Calculated properties

We ran HSE06 on orthoferrosilite (iron(II) metasilicate) (remark: in its own antiferromagnetic order) and found that its net magnetization is 0.00 μ_B/atom.

When C54 TiSi2 (Fddd) is calculated with PBE, the formation energy from the elements is -0.56 eV/atom. When it is measured, the formation enthalpy is -171 kJ/mol (solute-solvent drop calorimetry).

When monoclinic BGSe (Pc) is calculated with r2SCAN+rVV10, the crystal cohesive energy is 3.80 eV/atom.

We ran PBE on C15 ZrZn2 (Fd-3m) and found that its formation energy from the elements is -0.30 eV/atom. In experiments on it, the formation enthalpy is -148 kJ/mol, or -0.512 eV/atom (298 K).